{"compound": "tetragonal tungsten hemiboride", "space_group": "No. 140", "method": "PET-OMat-S (machine-learned potential)", "cell volume per atom [Å^3/atom]": 12.4, "observed": "volume 12.26 Å³/atom (diffraction)"}
{"compound": "rhombohedral lanthanum titanium oxide (La4Ti3O12)", "space_group": "No. 148", "method": "PET-OMat-S (machine-learned potential)", "cell volume per atom [Å^3/atom]": 12.6, "observed": "volume 12.33 Å³/atom (diffraction)"}
{"compound": "tetragonal intermetallic TiAlCu2", "space_group": "No. 129", "method": "GGA-PBEsol", "cell volume per atom [Å^3/atom]": 13.4, "observed": "TiAlCu2 (Fm-3m): volume 13.66 Å³/atom (diffraction)"}
{"compound": "tetragonal intermetallic ZrTiZn", "space_group": "No. 107", "method": "r2SCAN+SOC", "cell volume per atom [Å^3/atom]": 18.2}
{"compound": "cubic ordered Al0.25In0.75P", "space_group": "No. 215", "system": "ε_[111] = -2%, uniaxial", "method": "r²SCAN", "cell volume per atom [Å^3/atom]": 24.0}
{"compound": "Li2PbSnS2Se2", "space_group": "C2", "method": "GGA-PBEsol", "cell volume per atom [Å^3/atom]": 23.2}
{"compound": "cubic intermetallic InCu4Sn", "space_group": "No. 216", "method": "vdW-DF-cx", "cell volume per atom [Å^3/atom]": 15.0}
{"compound": "tetragonal GaPSe4", "space_group": "No. 112", "system": "1.5 GPa", "method": "PBEsol+D3(BJ)", "cell volume per atom [Å^3/atom]": 23.7}
{"compound": "cubic silver tetracyanoborate", "space_group": "No. 215", "method": "r²SCAN", "cell volume per atom [Å^3/atom]": 18.9}
{"compound": "Cs2Ba2AsSb", "space_group": "P4mm", "method": "TM", "cell volume per atom [Å^3/atom]": 47.5}
{"compound": "tetragonal intermetallic PtCu2Zn3", "space_group": "No. 123", "method": "HSE", "cell volume per atom [Å^3/atom]": 13.4}
{"compound": "TiMoS3Se", "space_group": "P3m1", "method": "rVV10", "cell volume per atom [Å^3/atom]": 19.7}